DFT results

- MoB2 [P6/mmm, #191], in the unit cell of VB2: PBE computed band gap 0.00 eV; vs experiment: unstrained MoB2 (hexagonal, P6/mmm): band gap = 0 eV (metallic, no gap)
- cubic SrF2 [Fm-3m], -0.8% biaxial strain in the (001) plane: PBEsol atomic volume 15.8 Å^3/atom; vs experiment: unstrained SrF2 (Fm-3m): volume = 16.26 Å³/atom (diffraction)
- Al3P2As [P3m1]: r²SCAN atomic volume 21.3 Å^3/atom
- AlBN2 [P-4m2]: PBEsol G_Hill 178.4 GPa, polycrystalline Young's modulus (Hill) 438.2 GPa, elastic stiffness coefficient c11 565.1 GPa, elastic stiffness coefficient c12 42.67 GPa, elastic stiffness coefficient c13 173.2 GPa
- rock-salt CsBr [Fm-3m, #225]: PET-OMAD-S (machine-learned potential) G_Hill 5.51 GPa, polycrystalline Young's modulus (Hill) 14.36 GPa, elastic stiffness coefficient c11 28.61 GPa, elastic stiffness coefficient c12 3.80 GPa, elastic stiffness coefficient c44 2.98 GPa, ν_VRH 0.302; vs experiment: CsBr (Pm-3m): Poisson's ratio = 0.27 (isotropic value compiled from measured elastic data); CsBr (cubic, Pm-3m): shear modulus = 8.8 GPa (293 K, polycrystal average from single-crystal data), Young's modulus = 23 GPa (293 K, polycrystal average from single-crystal data)
- GaBNP [P3m1, #156], (0001) in-plane biaxial strain of +1.2%: GW (G0W0 from PBE) computed band gap 1.46 eV
- Al3N2P [P3m1, #156]: PBEsol resistivity ρ at 300 K 45.2 μΩ-cm
- Ti2NbCN2 [P3m1, #156]: PET-OMAD-S (machine-learned potential) G_Hill 161.3 GPa, polycrystalline Young's modulus (Hill) 401.9 GPa, elastic stiffness coefficient c11 462.9 GPa, elastic stiffness coefficient c12 146.3 GPa, elastic stiffness coefficient c13 177.7 GPa, elastic stiffness coefficient c33 443.1 GPa
- otavite (CdCO3) [R-3c, #167], +1.5% strain along the [0001] axis, no transverse cell relaxation: PBEsol strain energy per atom 0.620 meV per atom, uniaxial tensile stress (negative in compression) 1.440 GPa
- monteponite (CdO), 4 GPa: BLYP atomic volume 13.8 Å^3/atom; vs experiment: CdO (Fm-3m) at ambient pressure: volume = 12.94 Å³/atom (diffraction)
- YGaN2 [P-4m2, #115]: PET-MAD-S 1.6 (machine-learned potential) lowest Γ-point phonon frequency excluding acoustic modes (imaginary reported as negative) 176.7 cm^-1
- TiNbCN [P4/mmm, #123]: r²SCAN product of resistivity and electron mean free path, averaged over directions 7.085 10⁻¹⁶ Ω m², product of resistivity and electron mean free path in the ab plane 7.258 10⁻¹⁶ Ω m², c-axis resistivity–mean free path product 6.762 10⁻¹⁶ Ω m², ν_VRH 0.228, longitudinal sound velocity v_l (polycrystalline) 9.243 km s⁻¹, shear sound speed (polycrystalline) 5.485 km s⁻¹; vs experiment: TiNbCN (alloy, Fm-3m): Poisson's ratio = 0.22 (sound velocity)